GGA-PBEsol predicts that tetragonal Pd6ScTi (space group P4/mmm) (-2% biaxial strain in the (001) plane) (remark: doubtful) has a density of states within about 0.2 eV of the Fermi level of 0.433 states/eV per atom.
rSCAN predicts that trigonal Al2CuHf2Ni3 (space group P3m1) (at 9 GPa) has a density of states within about 0.2 eV of the Fermi level of 0.376 states/eV per atom.
LAK gives CuAl2-type iron digermanide (+1.5% uniaxial strain along [001]) a density of states within about 0.2 eV of the Fermi level of 0.362 states/eV per atom, a spin polarisation near the Fermi level of 7.58 %, a largest spin moment on one atom of 2.535 μB, an energy relative to the unstrained cell of 1.912 meV/atom and a uniaxial stress, positive in tension of 2.719 GPa. In experiments on unstrained FeGe2 (tetragonal Al2Cu type, I4/mcm), the ordered moment is 1.2 μB (for Fe).
SCAN+rVV10 gives monoclinic Ag5Au2 (space group C2/m) (+2% biaxial strain in the (100) plane, other dimensions held) a density of states within about 0.2 eV of the Fermi level of 0.269 states/eV per atom.